First-principles data

According to PBEsol, Li2ScGaS4 (I-4, no. 82) has an electron band mass of 0.79 m0. According to PBEsol, Cs2P2SO5 (Imm2) has a lowest zone-center optical phonon frequency (negative if imaginary) of -49.78 1/cm, an average high-frequency dielectric constant of 2.447 and a mean long-wavelength refractive index of 1.564. At the LDA level, CoIn (Pm-3m, no. 221) shows a volume per atom of 14.1 Å3/atom. When ScVO4 (I41/amd) at ambient pressure is measured, the optical gap is 3.49 eV (77 K, lowest band of the luminescence excitation spectrum). According to HSE06, zircon-type ScVO4 (I41/amd) (at 6 GPa) has a calculated Eg of 4.30 eV. At the GFN1-xTB (tight binding) level, Cu7Si (Fm-3m, no. 225) (+1% [110] uniaxial strain, lateral dimensions fixed) shows a lowest zone-center optical phonon frequency (negative if imaginary) of 31.29 1/cm. At the HSE06 level, IrNiIn4 (P4/mmm, no. 123) (using the IrNiSn4 cell parameters) (remark: without LO-TO splitting) shows a highest optical phonon frequency at Γ of 177 1/cm. At the LDA level, Y3InN (Pm-3m, no. 221) (+2.25% (001) biaxial strain) shows a D(E) averaged from about 0.2 eV below to about 0.2 eV above EF of 0.383 states/eV per atom, a strain energy of 14.31 meV/atom and a mean biaxial stress (tension positive) of 4.719 GPa. According to r2SCAN, Tl2SnZn2Te4 (C2/m, no. 12) has an electron band mass of 0.23 m0. According to rVV10, ZrSn2S5Se (P3m1) has a lowest zone-center optical phonon frequency (negative if imaginary) of 21.63 1/cm. At the MACE-MPA-0+D3(BJ) (machine-learned potential) level, CaN2Cl2 (C2/m, no. 12) shows a bulk modulus B0 of 10 GPa. At the PBEsol level, LiYSSe (R3m, no. 160) shows a volume per atom of 20.9 Å3/atom. According to PBEsol, RuCoNiAl3 (P4mm, no. 99) (-1% (001) biaxial strain) (remark: doubtful) has an intraband plasma energy for polarisation parallel to the c axis of 3.452 eV. In experiments on unstrained NiSe2 (pyrite, Pa-3), the density is 6.792 g/cm³ (powder, X-ray). At the r2SCAN+D3(BJ) level, NiSe2 (P-3m1) (-2.4% biaxial strain in the (0001) plane) shows an a-axis lattice constant of 3.456 angstrom, a lattice parameter c of 5.127 angstrom, a density of 6.784 g/cm3, a mean nearest-neighbour distance of 2.357 angstrom, a shortest center-to-vertex distance in the Ni coordination polyhedron of 2.357 angstrom and a largest Ni–ligand distance in the first coordination shell of 2.357 angstrom. At the MACE-MPA-0 (machine-learned potential) level, Nb10CoIr (C2/m) shows a G_VRH of 55.98 GPa, a VRH Young's modulus of 154.3 GPa, a maximum zone-centre phonon frequency ω_max of the modelled cell of 229.7 1/cm, a Voigt-Reuss-Hill Poisson ratio ν_VRH of 0.379, a speed of sound (longitudinal, polycrystalline) of 5.489 km s⁻¹ and a transverse elastic wave velocity in the polycrystal of 2.425 km s⁻¹. Experimentally, unstrained TiSe (P63/mmc) has a volume of 17.06 Å³/atom (diffraction). At the PBEsol level, NiAs-type titanium(II) selenide (P63/mmc, no. 194) (+2% (11-20) biaxial strain) shows a volume per atom of 16.9 Å3/atom. According to MACE-MPA-0 (machine-learned potential), SrCaAgBi (F-43m) (remark: without LO-TO splitting) has a highest optical phonon frequency at Γ of 127 1/cm. At the r2SCAN level, BaCaCuGe (R3m, no. 160) shows a D(E) averaged from about 0.2 eV below to about 0.2 eV above EF of 0.745 states/eV per atom, a ⟨vF⟩ of 2.993 10⁵ m/s, a direction-averaged Drude plasma frequency of 2.684 eV, an in-plane Drude plasma frequency of 3.069 eV, an intraband plasma energy for polarisation parallel to the c axis of 1.665 eV and a product of resistivity and electron mean free path, averaged over directions of 25.70 10⁻¹⁶ Ω m². At the MACE-MPA-0 (machine-learned potential) level, In3AlSe6 (R3, no. 146) shows a G_VRH of 12.15 GPa, a VRH Young's modulus of 34.07 GPa, a c11 of 88.20 GPa, a c12 of 59.96 GPa, a c13 of 36.89 GPa and a c33 of 83.48 GPa. According to RPA@r2SCAN, Cr4Mg (I4/m) has an E_f of 0.30 eV atom⁻¹. According to PBEsol, In5Al3P8 (R3m) (remark: doubtful) has an electron band mass of 0.11 m0. According to HSE06, dibarium germanate (Ama2, no. 40) has a calculated Eg^dir of 5.277 eV. According to MACE-MPA-0 (machine-learned potential), InGa6P7 (R3m, no. 160) (+1% (0001) biaxial strain) (remark: without LO-TO splitting) has a highest optical phonon frequency at Γ of 361 1/cm. At the PBEsol level, In2AlGaP3As (Cm, no. 8) (+0.5% (010) biaxial strain) shows a strain energy of 0.522 meV/atom and a mean biaxial stress (tension positive) of 0.716 GPa. According to LDA, distrontium copper trioxide (Immm, no. 71) (-1% (010) biaxial strain) has a D(E) averaged from about 0.2 eV below to about 0.2 eV above EF of 0.111 states/eV per atom, a strain energy of 2.030 meV/atom and a mean biaxial stress (tension positive) of -2.463 GPa.